Simulation summary

[r²SCAN+rVV10] Sr2Ir2Zn3Cd (Pm): density of states within about 0.4 eV of the Fermi level = 0.455 states/eV per atom, energy of mixing from SrIrZn2 and SrIrCd2 in the R3m structure = 33.77 meV/atom
[GAM] Co2Al2PbSi (Imma), on the lattice of Co2Al2SiGe: density of states within about 0.4 eV of the Fermi level = 0.468 states/eV per atom
[PBEsol] LaCo2Ga5 (#71): density of states within about 0.4 eV of the Fermi level = 0.553 states/eV per atom, shear modulus (Hill average) = 48.40 GPa, Young's modulus (Hill average) = 125.1 GPa, Poisson's ratio (Hill average) = 0.293, longitudinal speed of sound in a polycrystal = 4.647 km/s, transverse speed of sound in a polycrystal = 2.516 km/s
[r²SCAN+SOC] Nb2Pd (#12): density of states within about 0.4 eV of the Fermi level = 0.733 states/eV per atom
[r²SCAN+SOC] TaRu2Pt (#12): density of states within about 0.4 eV of the Fermi level = 0.695 states/eV per atom
[PBEsol] LaYSbBi (#8): density of states within about 0.4 eV of the Fermi level = 0.193 states/eV per atom
[PBEsol] Mg3Cu4S5Se2 (#160): density of states within about 0.4 eV of the Fermi level = 0.686 states/eV per atom
[r²SCAN] PtMn (P4/mmm), +2.25% biaxial strain in the (110) plane, other dimensions held: density of states within about 0.4 eV of the Fermi level = 0.347 states/eV per atom, highest zone-centre vibration of the computed cell = 208.4 cm⁻¹, largest spin moment on one atom = 4.192 μB, energy relative to the unstrained cell = 17.15 meV/atom, mean in-plane stress, positive in tension = 7.771 GPa [observed: unstrained PtMn (P4/mmm): ordered moment 4.3 μB (powder, for Mn, 295 K, neutron diffraction)]